First-principles data

Fe4Ir3Ni (No. 12), Ru-for-Ir substitution (next to 8 Fe and 4 Ni), substitution level 1/12
functional: DFT (PBEsol)
remark: not the ground state
near-Fermi-level density of states (DOS, window half-width ≈ 0.4 eV): 1.269 states/eV per atom
spin polarization near the Fermi level: 11.69 %
net spin magnetization integrated over the cell: 34.82 μ_B
maximum spin magnetic moment on a single atom: 2.138 μ_B

FeRh4Si2 (No. 166)
functional: DFT (PBEsol)
near-Fermi-level density of states (DOS, window half-width ≈ 0.2 eV): 0.358 states/eV per atom
spin polarization near the Fermi level: -0.31 %
maximum spin magnetic moment on a single atom: 3.077 μ_B

MgZrN2 (Pnma), (001) surface, 11.1 Å film
functional: DFT (PBEsol)
γ_surf: 1.5 J m⁻²

Li2In2SiS6 (No. 9)
functional: DD-RSH-CAM
theoretical largest energy gap near the Fermi level: 4.019 eV
theoretical occupied-unoccupied gap: 4.019 eV
observed: band gap = 3.61 eV (powder)

Zr2O (No. 58)
functional: r2SCAN meta-GGA
formation energy: -2.0 eV per atom

Hf2Pt3Pd (P4mm), (110) surface, 9.7 Å film
functional: HSE06 hybrid DFT
remark: doubtful: it includes the strain energy of another functional's geometry
γ_surf: 1.5 J m⁻²

KZrO3 (No. 12)
functional: MACE-MPA-0+D3(BJ) (machine-learned potential)
atomic volume: 15 A^3/atom

Ba2Cu2O3, (100) surface slab, thickness t ≈ 13 Å (ordered-cell indices), Pb substitution at the outermost Ba sites
functional: rev-vdW-DF2
ionization potential: 4.6 eV

MnPd6Bi (P4/mmm)
functional: DFT (PBEsol)
near-Fermi-level density of states (DOS, window half-width ≈ 0.4 eV): 0.674 states/eV per atom
spin polarization near the Fermi level: 10.81 %
maximum spin magnetic moment on a single atom: 3.990 μ_B

MgTi (No. 129), Mn-for-Mg substitution, substitution level 1/18
functional: HSE12s
remark: doubtful
net spin magnetization integrated over the cell: 2.048 μ_B

CsCl-type ruthenium monosilicide, Cd-for-Si substitution, substitution level 1/16
functional: r²SCAN+rVV10
near-Fermi-level density of states (DOS, window half-width ≈ 0.4 eV): 0.157 states/eV per atom

MgCd3Hg3Te7 (No. 8)
functional: HSE06 hybrid DFT
theoretical largest energy gap near the Fermi level: 0.768 eV
theoretical occupied-unoccupied gap: 0.768 eV

SrAuP(001) surface (No. 198), 13.1-Å-thick slab
functional: r²SCAN+SOC
remark: doubtful: it includes the strain energy of another functional's geometry
γ_surf: 0.8 J m⁻²

Mg2HgZnS4(100) surface (No. 121), 11.3-Å-thick slab
functional: HISS+SOC
theoretical Eg: 3.4 eV

Hf3ZrSe3Te5 (No. 156), neutral Hf self-interstitial, 48-atom host supercell, chemical potentials taken from the elemental phases
functional: PET-OMAD-S (machine-learned potential)
remark: doubtful: it includes the strain energy of another functional's geometry
E_f: -0.5 eV

MgCdS2 (P-4m2)
functional: HSE06 hybrid DFT
cell length a: 4.090 angstrom
lattice parameter c: 11.50 angstrom
mass density: 3.466 g cm⁻³
average nearest-neighbor distance: 2.489 angstrom
shortest nearest-neighbor distance: 2.457 angstrom